formula; space group; system; functional; remark; result; observed
hafnium germanate; Cmmm, orthorhombic; indium substitutional on germanium (In_Ge), substitution level 1/4; DFT (r2SCAN); -; "calculated widest gap near the Fermi level 2.932 eV; calculated gap between filled and empty levels 0.000 eV"; -
ordered WS0.25Se1.75; P3m1, trigonal; -; PBE0@PBE; -; "calculated widest gap near the Fermi level 1.843 eV; calculated gap between filled and empty levels 1.843 eV"; -
marcasite-type RuAs2; Pnnm; Ir substituting for Ru, 1 in 8; r2SCAN+rVV10; -; "calculated widest gap near the Fermi level 0.498 eV; calculated gap between filled and empty levels 0.000 eV"; undoped RuAs2 (Pnnm): optical gap 0.8 eV (300 K, direct, approximate)
ordered Mg0.5Zn0.5S0.75Se0.25; P3m1, trigonal; neutral selenium vacancy (V_Se), 32-atom simulation cell; HSE06@PBE; -; "calculated widest gap near the Fermi level 2.334 eV; calculated gap between filled and empty levels 2.334 eV"; -
Li8PbO6; R-3; -; HSE06@PBE; -; "calculated widest gap near the Fermi level 4.083 eV; calculated gap between filled and empty levels 4.083 eV"; -
cuprous oxide; Pn-3m, cubic; -; hybrid DFT (HSE06); -; "calculated widest gap near the Fermi level 2.125 eV; calculated gap between filled and empty levels 2.125 eV"; band gap 2.17 eV
Al2 In1 N3; P3m1, trigonal; -; r2SCAN+D4; -; "calculated widest gap near the Fermi level 0.941 eV; calculated gap between filled and empty levels 0.941 eV"; -
In2 N5 Sc2 Y1; I4mm, tetragonal; -; DFT (r2SCAN); -; "calculated widest gap near the Fermi level 1.053 eV; calculated gap between filled and empty levels 1.053 eV"; -
rutile GeO2; P42/mnm; Si substituting for Ge, 1 in 8; HSE06@PBE; -; "calculated widest gap near the Fermi level 3.785 eV; calculated gap between filled and empty levels 3.785 eV"; undoped GeO2 (rutile, P42/mnm): band gap 4.68 eV
SiGe2N4; I-42d; -; LAK; -; "calculated widest gap near the Fermi level 3.537 eV; calculated gap between filled and empty levels 3.537 eV"; -
Al3 As1 Sb2; P3m1, trigonal; silicon substitutional on antimony (Si_Sb) (site 1 of 4), substitution level 1/12; PBE0; doubtful: differences from other cells or methods may come from unequal k-meshes, smearings or other settings; calculated widest gap near the Fermi level 0.919 eV; -
tetragonal barium peroxide; I4/mmm, tetragonal; lutetium substitutional on barium (Lu_Ba), substitution level 1/8; PBE0@PBE; doubtful; calculated widest gap near the Fermi level 3.562 eV; -
ordered In0.5GaAl0.5O3; R3, rhombohedral; cadmium substitutional on aluminum (Cd_Al), substitution level 1/4; DFT (r2SCAN); -; "calculated widest gap near the Fermi level 2.674 eV; calculated gap between filled and empty levels 0.000 eV"; -
Hf1 S4 Se2 Sn2; P3m1, trigonal; neutral selenium-on-tin antisite (Se_Sn) (next to 3 S and 3 Se), 36-atom simulation cell; r2SCAN+rVV10; -; "calculated widest gap near the Fermi level 0.950 eV; calculated gap between filled and empty levels 0.950 eV"; -
S3 Se1 Te2 Zn6; Pmm2, orthorhombic; -; DFT-PBEsol; -; "calculated widest gap near the Fermi level 1.078 eV; calculated gap between filled and empty levels 1.078 eV"; -
ordered In0.75Ga0.25S; P3m1, trigonal; cadmium substitutional on indium (Cd_In) (site 1 of 3), substitution level 1/12; PBE+D3(BJ); doubtful: the moment doesn't fit the electron count, so bands are partly filled on this k-mesh; "calculated widest gap near the Fermi level 0.451 eV; calculated gap between filled and empty levels 0.000 eV"; -
ScAl2Ga3As6; P31m; Mg substituting for Al, 1 in 6; revPBE; -; "calculated widest gap near the Fermi level 1.015 eV; calculated gap between filled and empty levels 0.000 eV"; -
AlBN2; P-4m2; C substituting for N, 1 in 16; DFT-PBE; -; "calculated widest gap near the Fermi level 1.576 eV; calculated gap between filled and empty levels 0.748 eV"; -
As4 Br3 P3; -; atomically thin sheet; DFT (LDA); -; "calculated widest gap near the Fermi level 0.823 eV; calculated gap between filled and empty levels 0.823 eV"; -
ordered Ge0.5Si2.5N4; I-4, tetragonal; -; hybrid DFT (HSE06); -; "calculated widest gap near the Fermi level 5.181 eV; calculated gap between filled and empty levels 5.181 eV"; -
Ge1 N2 O1 Si1; P1, triclinic; neutral nitrogen vacancy (V_N) (next to 2 Ge and 1 Si), 30-atom simulation cell; DFT-PBEsol; doubtful: it relaxed to a cell whose proportions differ from the given one's by over 8%; "calculated widest gap near the Fermi level 1.333 eV; calculated gap between filled and empty levels 0.375 eV"; -
tetragonal lead titanate; -; neutral titanium vacancy (V_Ti), 30-atom simulation cell; DFT-PBE; -; "calculated widest gap near the Fermi level 1.018 eV; calculated gap between filled and empty levels 0.804 eV"; -
Sb4Te5Se; P1; neutral Te interstitial, 30-atom cell; r2SCAN0; -; "calculated widest gap near the Fermi level 0.980 eV; calculated gap between filled and empty levels 0.980 eV"; -
Ga1 S1 Se1 Tl1; P-6m2, hexagonal; lead substitutional on gallium (Pb_Ga), x_Pb = 12.5%; r2SCAN+rVV10; -; "calculated widest gap near the Fermi level 0.317 eV; calculated gap between filled and empty levels 0.000 eV"; -
Ca3 Se4 Sn1; Pmmm, orthorhombic; -; r2SCAN+D3(BJ); -; "calculated widest gap near the Fermi level 1.365 eV; calculated gap between filled and empty levels 1.365 eV"; -
ordered Mg0.5Cd0.5Se0.25Te0.75; C2, monoclinic; antimony substitutional on tellurium (Sb_Te) (site 1 of 2), x_Sb = 5.56%; DFT (r2SCAN); -; "calculated widest gap near the Fermi level 1.231 eV; calculated gap between filled and empty levels 0.452 eV"; -
alpha-lithium aluminate; -; neutral aluminum-on-lithium antisite (Al_Li), 64-atom simulation cell; HSE06@PBE; -; "calculated widest gap near the Fermi level 5.761 eV; calculated gap between filled and empty levels 2.695 eV"; -
Al5 Ga1 N6; P31m, trigonal; -; WC; -; "calculated widest gap near the Fermi level 3.548 eV; calculated gap between filled and empty levels 3.548 eV"; -
Al6As3SbP2; Cm; neutral Sb-on-Al antisite (site 2 of 4), 36-atom cell; hybrid DFT (HSE06); -; "calculated widest gap near the Fermi level 0.596 eV; calculated gap between filled and empty levels 0.571 eV"; -
ordered W0.75Mo0.25S2; Imm2, orthorhombic; neutral sulfur vacancy (V_S) (site 2 of 4), 24-atom simulation cell; HSE06@PBE; -; "calculated widest gap near the Fermi level 0.976 eV; calculated gap between filled and empty levels 0.976 eV"; W0.75Mo0.25S2 (alloy, P63/mmc): optical gap 1.9 eV (1 layer, reflectance contrast at room temperature)
ordered Ge0.125Si0.875; P3m1, trigonal; -; DFT-PBEsol; -; "calculated widest gap near the Fermi level 0.350 eV; calculated gap between filled and empty levels 0.350 eV"; -
6H-Ba4Ta2O9; P6_3/m, hexagonal; neutral barium vacancy (V_Ba) (site 1 of 3), 30-atom simulation cell; DFT (LDA); -; "calculated widest gap near the Fermi level 3.794 eV; calculated gap between filled and empty levels 0.000 eV"; -